DFT results

ordered W₀.₅Mo₀.₅Te₂ [Pmmn, #59], 2D slab, number of layers: 1 / HSE / ionization potential 5.09 eV
(112̄0)-oriented ordered AlP₀.₅As₀.₅ surface [R3m, #160], 6.0 Å slab / HSE03 / ionization potential 5.80 eV
(001)-oriented ordered Zr₀.₅Ti₀.₅O₂ surface [P2/c, #13], 10.2 Å slab / PBE+U / ionization potential 5.88 eV
alpha-KHF2 [I4/mcm], (100) surface, 5.6 Å film / LDA / ionization potential 8.79 eV
(0001)-oriented SnO₂ surface [P3₁21, #152], 10.4 Å slab / LDA / ionization potential 7.61 eV [observed: SnO2 (rutile, P42/mnm): ionisation energy = 8.5 eV]
1T-PtSe2 [P-3m1], sheet, 1 layer / LDA / ionization potential 5.88 eV
Pb2SnS3 [P21/m], (010) surface, 6.3 Å film / HSE06@PBE / ionization potential 4.66 eV
AlCl3 [C2/m], sheet, 3 layers / PBE+D3(BJ) / ionization potential 7.78 eV
(0001)-oriented CrSr₃N₃ surface [P6₃/m, #176], 5.3 Å slab / GGA-PBE (remark: doubtful) / ionization potential 2.32 eV
(0001)-oriented hexagonal diamond Si surface, film thickness: 6.4 Å, termination: H / GGA-PBEsol / ionization potential 4.64 eV
PbSnO2 [P21/m], sheet, 1 layer / rev-vdW-DF2 / ionization potential 4.85 eV
ordered W₀.₅Mo₀.₅S₂ [Pmma, #51], 2D slab, number of layers: 1 / PBE+D3(BJ) / ionization potential 5.78 eV